First-principles data

With HSE06, we obtain for GaVZr [I4/mmm] (remark: without LO-TO splitting) a highest optical phonon frequency at Γ of 268 cm⁻¹.
With LDA, we obtain for SnGeSeTe [P2_1/m] (-1% uniaxial strain parallel to [010]) (remark: without LO-TO splitting) a highest optical phonon frequency at Γ of 205 cm⁻¹.
With rVV10, we obtain for ZrHfS3Te [Cm] (under biaxial strain of +1.5% in the (100) plane, other dimensions fixed) (remark: without LO-TO splitting) a highest optical phonon frequency at Γ of 291 cm⁻¹.
With PBEsol, we obtain for PdGe [P213] (at 15 GPa) (remark: without LO-TO splitting) a highest optical phonon frequency at Γ of 228 cm⁻¹.
Calculations on ZnNaCs2F6 [Fm-3m] (4 GPa) with r²SCAN (remark: without LO-TO splitting) yield a highest optical phonon frequency at Γ of 437 cm⁻¹.
With r2SCAN+D3(BJ), we obtain for β-GaS [P63/mmc] (+2.4% shear strain between [1-100] and [0001]) (remark: without LO-TO splitting) a highest optical phonon frequency at Γ of 367 cm⁻¹. In the lab, unstrained GaS (β, P63/mmc) shows a highest zone-centre phonon of 357.6 cm⁻¹ (298 K, A1g mode, Raman).
Calculations on AlB2 [P6/mmm] with PBEsol (remark: without LO-TO splitting) yield a highest optical phonon frequency at Γ of 986 cm⁻¹. As measured, AlB2 (P6/mmm) has a highest zone-centre phonon of 980 cm⁻¹ (hexagonal AlB2-type, Raman scattering).
With PET-MAD-S 1.6 (machine-learned potential), we obtain for SnGaMg2 [I4/mmm] (remark: without LO-TO splitting) a highest optical phonon frequency at Γ of 237 cm⁻¹.